{"compound": "delta-Al3Ni2", "space_group": "P-3m1", "system": "Cu substituting for Al (6-fold site), 1 in 18", "method": "r2SCAN meta-GGA", "density of states within about 0.4 eV of the Fermi level [states/eV per atom]": 0.318}
{"compound": "Sn3GaOs8W4", "space_group": "No. 139", "method": "r2SCAN meta-GGA", "remark": "doubtful: it includes the strain energy of another functional's geometry", "formation energy [eV/atom]": 0.24}
{"compound": "Sc2NO", "space_group": "No. 15", "method": "BEEF-vdW", "density of states within about 0.4 eV of the Fermi level [states/eV per atom]": 0.275}
{"compound": "ramsdellite-type titanium dioxide", "measured": "TiO2 (anatase, I41/amd): refractive index = 2.6 (at 589 nm, single value)", "method": "revPBE0", "onset of strong absorption (10 per μm) [eV]": 5.232, "reflectance at 589 nm [%]": 14.73, "refractive index at 589 nm": 2.246, "extinction coefficient at 589 nm": 0.000, "refractive index at 193 nm": 2.714, "extinction coefficient at 193 nm": 1.476}
{"compound": "ZrAuAl", "space_group": "F-43m", "method": "DFT (PBEsol)", "calculated band gap [eV]": 0.46}
{"compound": "NiRh4", "space_group": "No. 87", "system": "neutral rhodium vacancy (VRh), 30-atom cell, Rh-rich", "method": "PET-OMat-S (machine-learned potential)", "formation energy [eV]": 1.78}
{"compound": "BiTaO4 (bismuth tantalate)", "space_group": "No. 2", "system": "yttrium on the tantalum site (YTa) (site 1 of 2), 1 in 4", "measured": "undoped BiTaO4 (P-1): band gap = 3.06 eV (powder, UV-vis diffuse reflectance)", "method": "HSE06 hybrid DFT", "calculated widest gap near the Fermi level [eV]": 2.207, "calculated gap between filled and empty levels [eV]": 1.965}
{"compound": "GaBAl6N4As4", "space_group": "P1", "method": "r2SCAN meta-GGA", "energy of mixing from GaAl3N2As2 and BAl3N2As2 in the Cm structure [meV/atom]": -0.226}
{"compound": "Au3Ag8", "space_group": "C2/m", "system": "(100) surface, 4.4 Å film", "method": "r²SCAN+SOC", "remark": "doubtful: it includes the strain energy of another functional's geometry", "surface energy [J/m2]": 1.11}
{"compound": "BiSnIn", "system": "(100) thin film, about 9 Å thick", "method": "rev-vdW-DF2", "work function [eV]": 4.14}
{"compound": "Cu2Au3", "system": "(001) thin film, about 13 Å thick ({111} on the underlying tetragonal axes), with Ag for the outermost Au", "method": "DFT (PBEsol)", "remark": "doubtful", "density of states within about 0.2 eV of the Fermi level [states/eV per atom]": 0.322}
{"compound": "InNi2CoSb", "space_group": "No. 187", "method": "PBEsol+DMFT", "largest lasting moment of a d shell in the paramagnet [μB]": 0.224, "largest instantaneous moment of a d shell [μB]": 1.347}
{"compound": "GaTe (gallium telluride)", "space_group": "No. 166", "system": "freestanding sheet, 3 layers", "measured": "GaTe (P63/mmc): smallest direct gap = 1.45 eV (film, optical transmission)", "method": "HSE06+D3", "calculated smallest direct gap [eV]": 1.667}
{"compound": "PtTe2 (platinum ditelluride)", "space_group": "No. 186", "system": "freestanding sheet, 1 layer", "method": "r²SCAN+rVV10", "remark": "doubtful: it includes the strain energy of another functional's geometry", "formation energy [eV/atom]": -0.32}
{"compound": "CaBiSbO4", "space_group": "C2/m", "method": "r2SCAN meta-GGA", "mean distance from Sb to its 3 nearest neighbours [Å]": 2.063}
{"compound": "Hf2Si (dihafnium silicide)", "space_group": "No. 140", "system": "(100) surface plane, 9.8 Å film", "method": "HSE06 hybrid DFT", "work function [eV]": 2.80}